DFT results

crystal, space group, system, functional, remark, result, expt.
RuIr, P4/mmm, -, DFT (r2SCAN), -, volume per atom 13.9 Å3/atom, -
SnSi2O6, No. 21, on the lattice of TiSi2O6, DFT (r2SCAN), -, computed energy gap 3.84 eV, -
manganese zinc oxide MnZnO2, No. 156, "+1.6% uniaxial strain along [1-100], other dimensions held", MACE-MPA-0 (machine-learned potential), not the ground state, strain energy 1.581 meV per atom; uniaxial stress (tension positive) 2.361 GPa, -
ordered Hf0.5Zr0.25Ti0.25O2, No. 21, +1.5% biaxial strain in the (001) plane, DFT (r2SCAN), without LO-TO splitting, ω_max(Γ) 827 cm^-1, -
ruthenium molybdenum nitride RuMoN2, No. 164, -, DFT (PBE), without LO-TO splitting, ω_max(Γ) 506 cm^-1, -
lead zirconium oxide, No. 38, -, DFT (PBE), -, volume per atom 15.0 Å3/atom, volume 14.36 Å³/atom (diffraction)
lithium cobalt chloride Li6CoCl8, No. 225, -0.8% biaxial strain in the (111) plane, DFT (r2SCAN), -, largest local spin magnetic moment μ_spin 2.589 μB, -
potassium copper selenide KCu4Se3, No. 123, -, DFT (PBEsol), -, crystallographic density D_x 5.851 g cm⁻³; average nearest-neighbor distance 2.538 angstrom; cell length a 3.932 angstrom; cell length c 9.734 angstrom; mean first-shell distance ⟨R⟩ for the Se site 2.460 angstrom, "a = 4.019, c = 9.72 Å"
scandium vanadium silicide ScVSi2, No. 26, "+4.5% uniaxial strain along [001], other dimensions held", DFT (PBEsol), -, electronic DOS in a window of about ±0.2 eV centered on the Fermi energy 0.437 states/eV per atom; strain energy 17.14 meV per atom; uniaxial stress (tension positive) 7.832 GPa, -
HfSSe, No. 156, -, DFT-LDA, -, volume per atom 22.0 Å3/atom, -
Zr3CN, No. 161, +3% biaxial strain in the (0001) plane, DFT (PBE), -, electronic DOS in a window of about ±0.2 eV centered on the Fermi energy 0.774 states/eV per atom, -
CdCl2, Pbcn, -, DFT (r2SCAN), -, volume per atom 24.7 Å3/atom, CdCl2 (R-3m): volume 24.94 Å³/atom (diffraction)
Cd6S5Se, No. 8, +2% biaxial strain in the (001) plane, DFT (PBEsol), -, cell length a 15.64 angstrom; length of lattice vector b 4.242 angstrom; cell length c 9.656 angstrom; crystallographic density D_x 4.918 g cm⁻³; average nearest-neighbor distance 2.544 angstrom; d_min(Se–first shell) 2.621 angstrom, -
cesium silver yttrium chloride Cs2AgYCl6, No. 123, -, DFT (PBEsol), -, formation energy per atom -1.86 eV per atom, -
thallium cadmium triiodide, No. 63, -, DFT-LDA, -, conduction-band effective mass 0.90 m_e, -
ordered In0.5Ga0.5Se, No. 187, -, rSCAN, doubtful: it includes the strain energy of another functional's geometry, formation energy per atom -0.66 eV per atom, -